First-principles data

## hexagonal tungsten sulfide WS2 [P63/mmc], (0001) biaxial strain, ε = +2.4%
GW (G₀W₀@PBE) results
theoretical energy band gap: 1.23 eV
experimental value: unstrained WS2 (P63/mmc): band gap = 1.35 eV (indirect, bulk)

## rhombohedral CdSnPSb [R3m], with the lattice vectors of PbSnPSb
RPBE results
theoretical energy band gap: 0.78 eV

## wurtzite GeC, at 4.5 GPa
GFN1-xTB (tight binding) results
theoretical energy band gap: 3.30 eV

## trigonal Ga2TeSe [P-3m1]
PBE0 results
theoretical energy band gap: 1.80 eV
experimental value: GaTe0.5Se0.5 (alloy, monoclinic, C2/m): band gap = 1.8 eV (nanostructure, photoluminescence)

## orthorhombic strontium cadmium tungsten oxide Sr2CdWO6 [Imm2]
HSE06 hybrid DFT results
theoretical energy band gap: 4.47 eV

## tetragonal barium zirconium tin oxide Ba3ZrSn2O9 [P4/mmm]
TPSS results
theoretical energy band gap: 1.73 eV

## trigonal lanthanum scandium oxide LaScO3 [P3m1], at 4.5 GPa
B3LYP results
theoretical energy band gap: 5.54 eV
experimental value: LaScO3 (Pnma) at ambient pressure: band gap = 6.0 eV (onset of optical conductivity)

## monoclinic K4Na4SiGe3As8 [C2], (001) biaxial strain, ε = -3.6%
PBE0@PBE results
theoretical energy band gap: 2.07 eV

## orthorhombic Ga2PSb [Pmm2]
r2SCAN meta-GGA results
theoretical energy band gap: 0.54 eV

## trigonal gallium indium nitride GaInN2 [P3m1]
rSCAN results
theoretical energy band gap: 0.81 eV
experimental value: In0.5Ga0.5N (alloy, wurtzite, P63mc): band gap = 1.75 eV (film, 295 K, optical absorption)

## BiTaO4 [Cmmm]
DFT-LDA results
theoretical energy band gap: 1.74 eV
experimental value: BiTaO4 (phase not stated): band gap = 2.6 eV

## orthorhombic W-Mo compound WMo [Amm2], uniaxial strain ε = +1.5% along [010]
GGA-PBEsol results
theoretical energy band gap: 0.00 eV

## WMo2S4TeSe, 2D sheet
GFN1-xTB (tight binding) results
theoretical energy band gap: 1.58 eV

## cubic perovskite KCdF3
HSE06 hybrid DFT results
theoretical energy band gap: 5.07 eV

## orthorhombic potassium lanthanum titanium oxide KLaTi2O6 [Amm2], applied [001]–[100] shear of +1.2%
GGA-PBEsol results
theoretical energy band gap: 2.10 eV

## tetragonal Cd2SSe [P-4m2], uniaxial strain ε = -1% along [100]
GGA-PBEsol results
theoretical energy band gap: 0.64 eV